DFT results

Mn3Co2Ni7 (space group P2/m) by PBEsol -> unit cell dimension a 4.953 angstrom, length of lattice vector b 3.466 angstrom, lattice parameter c 7.783 angstrom, crystallographic density Dx 9.031 g/cm³, avg. NN distance rNN 2.447 angstrom, conventional unit cell angle β 107.4 deg
ordered Hf0.4Zr0.6S1.4Se0.6 (space group P3m1), +3% biaxial strain in the (0001) plane by rev-vdW-DF2 -> unit cell dimension a 3.783 angstrom, lattice parameter c 29.17 angstrom, crystallographic density Dx 5.016 g/cm³, avg. NN distance rNN 2.606 angstrom, shortest center-to-vertex distance in the Se coordination polyhedron 2.699 angstrom, longest Se bond length in the first coordination shell 2.717 angstrom
HoNi2GeC (space group Cmcm) by PBE -> unit cell dimension a 3.699 angstrom, length of lattice vector b 11.04 angstrom, lattice parameter c 6.787 angstrom
ZrCu2CaS4 (space group Pc) by PBEsol -> unit cell dimension a 6.265 angstrom, length of lattice vector b 6.767 angstrom, lattice parameter c 6.500 angstrom, crystallographic density Dx 4.691 g/cm³, avg. NN distance rNN 2.349 angstrom, conventional unit cell angle β 96.57 deg
WNiO4 (space group P2/c), +0.75% biaxial strain in the (001) plane by r²SCAN -> unit cell dimension a 4.621 angstrom, length of lattice vector b 5.706 angstrom, lattice parameter c 4.892 angstrom, crystallographic density Dx 7.893 g/cm³, avg. NN distance rNN 1.883 angstrom, shortest center-to-vertex distance in the Ni coordination polyhedron 2.034 angstrom; vs experimental value: WNiO4 (monoclinic wolframite, P2/c): a = 4.599, c = 4.907 Å (diffraction, on the paper's own axes)
W5Ti2 (space group Fmmm) by PBEsol -> unit cell dimension a 3.147 angstrom, length of lattice vector b 4.484 angstrom, lattice parameter c 31.12 angstrom, crystallographic density Dx 15.36 g/cm³, avg. NN distance rNN 2.715 angstrom, shortest center-to-vertex distance in the Ti coordination polyhedron 2.728 angstrom
FeLaO3 (space group Pm-3m) by PBEsol -> unit cell dimension a 3.808 angstrom, crystallographic density Dx 7.303 g/cm³, avg. NN distance rNN 2.061 angstrom; vs experimental value: FeLaO3 (orthorhombic perovskite, Pbnm setting, Pnma): density 6.656 g/cm³ (X-ray density)
Ru5Pt (space group Pmmn), +0.75% biaxial strain in the (001) plane by r²SCAN -> unit cell dimension a 2.745 angstrom, length of lattice vector b 13.03 angstrom, lattice parameter c 4.688 angstrom, crystallographic density Dx 13.88 g/cm³, avg. NN distance rNN 2.641 angstrom, shortest center-to-vertex distance in the Ru coordination polyhedron 2.601 angstrom